DFT results

With DFT (PBEsol), we obtain for Hf3S4 (C2/m, monoclinic) an E_form of -1.57 eV per atom.

With DFT-LDA, we obtain for neutral antisite germanium on the tin sublattice (Ge_Sn) in ordered Sn0.5Ge0.5O2 (Pnc2, orthorhombic) (pure-element reservoirs, 24-atom supercell) a formation energy E_f of -0.11 eV.

Calculations on RuIr2NiSi8 (Pmmm, orthorhombic) with r2SCAN meta-GGA yield a mean atomic volume of 14.5 Å3/atom.

With DFT (PBEsol), we obtain for a neutral Bi vacancy (3-fold site) in LaBi2FeO6 (R3) (30-atom cell, from the pure elements) (remark: doubtful) a formation energy E_f of 2.66 eV.

Calculations on gallium substituting for germanium (Ga_Ge) (site 4 of 5) in ordered Si0.125Ge0.875 (Amm2, orthorhombic) (1/28 substitution) with DFT-LDA (remark: doubtful: it includes the strain energy of another functional's geometry) yield a substitution energy of 0.08 eV.

Calculations on the (1 0 0) facet of FeCoB2 (Pmn21, orthorhombic) (9.0 Å thick film) with DFT (PBEsol) yield a mean NN distance of 1.924 Å, a separation of the film's two opposite outermost atomic planes of 7.414 Å and a minimum distance between any two atoms of 1.790 Å.

With HSE06@PBE, we obtain for Sn2GeSi3N8 (Pm, monoclinic) a computed band-gap energy of 3.11 eV.

Calculations on the (0001) facet of LiZn3 (P63/mmc, hexagonal) (6.6 Å thick film) with r2SCAN meta-GGA yield a work function of 4.26 eV.

Calculations on the (11-20) surface of InGa2Al2Sb5 (R3m) (8.9 Å film) with DFT (PBE) yield an E_vac − E_VBM of 4.68 eV.

Calculations on K2AgNbS4 (Fddd, orthorhombic) with r2SCAN meta-GGA (remark: doubtful) yield an electron effective mass m* of 1.64 m0.

With DFT (PBE), we obtain for the (11-20) facet of PtAu (P-6m2, hexagonal) (7.0 Å thick film) a near-Fermi-level density of states (DOS, window half-width ≈ 0.2 eV) of 0.692 states/eV per atom.

With r2SCAN meta-GGA, we obtain for ordered Ga0.6Al0.4Sb (Cm, monoclinic) an a of 14.43 Å, a b of 4.357 Å, a c of 10.66 Å and a ∠(a, c) of the conventional cell of 119.6 °.

Calculations on a sheet of HfZrN2I2 (R3m) (1 layer) with PET-OMat-S (machine-learned potential) (remark: doubtful: it includes the strain energy of another functional's geometry) yield an E_form of -1.51 eV per atom.

With r2SCAN meta-GGA, we obtain for antimony substituting for tantalum (Sb_Ta) in Hf3TaSe7Te (P3m1, trigonal) (1/4 substitution) a near-Fermi-level density of states (DOS, window half-width ≈ 0.4 eV) of 0.180 states/eV per atom.

With PET-OMat-S (machine-learned potential), we obtain for ordered SnTe0.25S0.75 (Pm-3m, cubic) an E_form of -0.32 eV per atom.

Calculations on a neutral O vacancy in α-SnO (P4/nmm) (under -0.75% of biaxial strain in the (001) plane, 32-atom cell, O-rich) with r2SCAN meta-GGA (remark: doubtful: it includes the strain energy of another functional's geometry) yield a formation energy E_f of 4.23 eV.

Calculations on 2H-gallium arsenide with DFT (PBE) yield an E_form of -0.34 eV per atom. As measured, GaAs (F-43m) has a formation enthalpy of -71 kJ/mol (298 K).

With DFT (PBEsol), we obtain for NaTlO2 (R-3m, rhombohedral) an a of 3.367 Å and a c of 16.50 Å. Experiment gives it a = 3.35, c = 16.5 Å (powder, diffraction).

Calculations on a nanosheet of alpha-titanium tribromide (1 ML) with DFT-LDA yield a work function of 5.16 eV.

Calculations on PdPtTe2 (P-3m1, trigonal) with DFT (PBEsol) yield an E_form of -0.31 eV per atom.

Calculations on MnV3Al2B4 (Cm) with DFT-LDA (remark: doubtful: it includes the strain energy of another functional's geometry) yield a formation energy referenced to the Cmmm phases of Mn2AlB2 and V2AlB2 of -15.29 meV/atom.

With TPSS, we obtain for the (1 0 0) facet of t-zirconia (3.6 Å thick film) a CBM depth below vacuum of 2.37 eV. When ZrO2 (phase not stated) is measured, the electron affinity is 2.5 eV.

With DFT (PBE), we obtain for a sheet of ZrMoTeO8 (P3m1) (1 layer) an electron effective mass m* of 1.99 m0.

With DFT (PBE), we obtain for the (1 1 0) facet of HfTi2Fe (P4/mmm, tetragonal) (4.2 Å thick film) (remark: doubtful) a computed band-gap energy of 0.00 eV.

With HSE06 hybrid DFT, we obtain for the (110) surface of SnGeTe2 (P4/mmm) (12.2 Å film) a CBM depth below vacuum of 3.64 eV.

Calculations on the (100) surface of Cu3Al (Pmmn) (8.3 Å film) with DFT-LDA (remark: doubtful: it includes the strain energy of another functional's geometry) yield a γ_surf of 1.69 J m⁻².

With DFT (PBE), we obtain for neutral antisite germanium on the selenium sublattice (Ge_Se) (site 2 of 3) in La3CuGeSe7 (P63, hexagonal) (supercell of 24 atoms) a maximum host-atom displacement of 0.112 Å.

With DFT (PBE), we obtain for ordered Hf0.2Zr0.8N (R-3m, rhombohedral) an a of 3.237 Å and a c of 39.81 Å.

Calculations on a neutral S vacancy in a sheet of WMo2S6 (36-atom cell) with DFT (PBEsol) yield an E_vac − E_VBM of 5.86 eV.

With DFT (PBE), we obtain for the (1 0 0) facet of CdSn2O3 (C2/m, monoclinic) (4.6 Å thick film) an E_vac − E_VBM of 4.40 eV.

Calculations on Mn2CoPd (P4/mmm, tetragonal) with vdW-DF2 yield a total magnetic moment per atom of 2.26 μ_B/atom.

With r2SCAN meta-GGA, we obtain for carbon substituting for nitrogen (C_N) (site 3 of 4) in YInN2 (Cmmm, orthorhombic) (dopant: C, 6.25%) a total magnetic moment per cell of 1 μB and a largest atomic spin magnetic moment of 0.267 μB.